| Crystal | Space group | System | Method | Remark | Result | lab value |
|---|---|---|---|---|---|---|
| NbVN2 (niobium vanadium nitride) | P-62m, No. 189 | - | r2SCAN | - | DOS near E_F (about ±0.4 eV) 0.138 states/eV per atom | - |
| ordered W0.5Mo0.5Si2 | P4/mmm, No. 123 | uniaxial [110] strain of +2% | PBE | - | DOS near E_F (about ±0.2 eV) 0.091 states/eV per atom; elastic strain energy 7.100 meV per atom; uniaxial stress σ (positive in tension) 8.151 GPa | - |
| cesium manganese iodide (CsMnI3) | P6_3/mmc, No. 194 | ε_biax = -3.6% in the (0001) plane | CHGNet 0.3.0 (machine-learned potential) | - | mean atomic volume 40.1 A^3/atom | unstrained CsMnI3 (P63/mmc): volume = 40.42 Å³/atom (diffraction) |
| BaAl2ZrO6 | R32 | at 4 GPa | PBEsol | - | wavenumber of the lowest-lying optical phonon at the Brillouin zone centre (negative if imaginary) -235.8 1/cm | - |
| CuSn3O4 | - | sheet, +6% uniaxial strain in its plane, at right angles to a shortest lattice vector | revPBE | - | DOS near E_F (about ±0.2 eV) 0.222 states/eV per atom; degree of spin polarisation around E_F 6.37 %; highest spin moment of any atom 0.339 μB | - |
| rock-salt LiCl | Fm-3m | - | LDA | - | average electron effective mass 0.46 m_0 | - |
| 4H-copper | P6_3/mmc, No. 194 | - | PBE | - | mean atomic volume 12.1 A^3/atom | Cu (Fm-3m): volume = 11.58 Å³/atom (diffraction) |
| Mg2TiGeO6 | R3, No. 146 | - | LAK | doubtful: it includes the strain energy of another functional's geometry | E_form -2.85 eV atom⁻¹ | - |